Simulation summary

Calculations on PtCu5 (P-3m1) with DFT-PBEsol yield a volume per atom of 12.2 A^3/atom.
Calculations on IrCoAl2 (P4/mmm) (+2% uniaxial strain parallel to [110]) with MACE-MPA-0 (machine-learned potential) yield a volume per atom of 12.8 A^3/atom.
Calculations on HfTiO4 (I-4m2) (+1.5% biaxial strain in the (110) plane) with DFT-PBE yield a volume per atom of 13.1 A^3/atom.
With DFT-PBE, we obtain for Nb3VO8 (P2/m) ((001)-plane biaxial strain: -1.5%) a volume per atom of 11.5 A^3/atom.
With DFT-r2SCAN, we obtain for BC8 C a volume per atom of 5.6 A^3/atom. In experiments on C (Fd-3m), the volume is 5.67 Å³/atom (313 K, diffraction).
Calculations on BiVSe4 (Cm) with PET-OMat-S (machine-learned potential) yield a volume per atom of 26.4 A^3/atom.
With DFT-PBE, we obtain for AlIn3PAs3 (Amm2) a volume per atom of 27.2 A^3/atom.
Calculations on KLaSn2O6 (P4/mmm) (input geometry with Cm symmetry) with DFT-PBEsol yield a volume per atom of 13.4 A^3/atom.
Calculations on Au4GaPb (R3) (at 12 GPa) with DFT-PBEsol yield a volume per atom of 17.6 A^3/atom.
With PET-OMat-S (machine-learned potential), we obtain for CsCdF2I (Pmmm) a volume per atom of 27.9 A^3/atom.
Calculations on ThPt2Si2 (P4/nmm) (-3% biaxial strain in the (001) plane) with CHGNet 0.3.0 (machine-learned potential) yield a volume per atom of 17.9 A^3/atom.
Calculations on Pb3Ge2 (R-3m) with rVV10 yield a volume per atom of 28.3 A^3/atom.
With DFT-PBEsol, we obtain for Hf4PtZn (C2/m) a volume per atom of 19.1 A^3/atom.
With DFT-PBEsol, we obtain for GaAl2As3 (P3m1) a volume per atom of 22.8 A^3/atom.
With PBE+U, we obtain for La3VO7 (Cmcm) a volume per atom of 14.4 A^3/atom.
Calculations on Pd2Ni2GeSi3 (Pm) (-1% biaxial strain in the (001) plane) with SevenNet-l3i5 (machine-learned potential) yield a volume per atom of 14.0 A^3/atom.
Calculations on NaLaTi2O6 (I-42m) (-2.25% uniaxial strain parallel to [001]) with SevenNet-0 (machine-learned potential) yield a volume per atom of 11.7 A^3/atom.
Calculations on Ir2PtNiSi4 (Pm) with DFT-PBE yield a volume per atom of 14.2 A^3/atom.
Calculations on tiemannite (HgSe) with PBE+D3(BJ) yield a volume per atom of 29.6 A^3/atom. Experiment gives it a volume of 28.15 Å³/atom (diffraction).
Calculations on ZrTiS4 (I-4m2) (-1% biaxial strain in the (110) plane) with DFT-PBEsol yield a volume per atom of 20.8 A^3/atom.
Calculations on SnSi9 (I-4m2) with MACE-MPA-0 (machine-learned potential) yield a volume per atom of 21.8 A^3/atom.
With PBE+D3(BJ), we obtain for NbWS2Se2 (P3m1) ((0001)-plane biaxial strain: -1.6%) a volume per atom of 18.7 A^3/atom.
With DFT-PBE, we obtain for InGaAl2O6 (R3) a volume per atom of 10.1 A^3/atom.
With DFT-PBE, we obtain for L12 ZrIr3 (Pm-3m) a volume per atom of 15.6 A^3/atom. Experimentally, it has a volume of 15.33 Å³/atom (diffraction).